Simulation summary

With revPBE, we obtain for a sheet of CrFeBr6 (remark: not the ground state) a maximum spin magnetic moment on a single atom of 3.801 Bohr magnetons. Calculations on MgAg2In (Fm-3m) with PBE (remark: without LO-TO splitting) yield a top zone-centre optical mode of 188 cm-1. Calculations on In3AlO6 (R3) (+0.5% biaxial strain in the (11-20) plane) with r²SCAN yield an electron band mass of 0.23 mₑ. With PET-OMat-S+D3(BJ) (machine-learned potential), we obtain for cadmium dichloride (CdCl2) (No. 166) (+4.5% biaxial strain parallel to (0001), zero out-of-plane strain) an energy relative to the unstrained structure of 21.43 meV/atom and an average in-plane stress (tensile positive) of 2.779 GPa. Calculations on Al7N2P3As2 (No. 44) (ε_[001] = +3%, uniaxial) with GFN1-xTB (tight binding) yield a mean atomic volume of 18.7 Å³/atom. With PBEsol, we obtain for ordered Na0.75Li0.25S (No. 187) (uniaxial ε_[0001] = -3%, ε⊥ = 0) a min. optical phonon freq. at Γ (imag. as negative) of -66.29 cm-1. With r²SCAN, we obtain for BaPbSn2O6 (No. 123) (remark: doubtful) a directionally averaged hole effective mass (harmonic mean) of 1.448 mₑ. In the lab, GaSb (F-43m) shows a shear modulus of 35.4 GPa (zincblende, isotropic polycrystal average), a Young's modulus of 76 GPa (cubic, 298 K), a C11 of 88.4 GPa (at 298 K, from ultrasonic wave velocities), a C12 of 40.4 GPa (single crystal, 298 K, adiabatic) and a C44 of 43.16 GPa (single crystal, 298 K). Calculations on zinc-blende GaSb (F-43m) with r²SCAN yield an arithmetic mean of the Voigt and Reuss shear moduli of 34.77 GPa, a VRH-averaged elastic modulus E of 85.74 GPa, an elastic tensor component C11 of 86.50 GPa, an elastic tensor component C12 of 36.97 GPa and an elastic tensor component C44 of 43.66 GPa.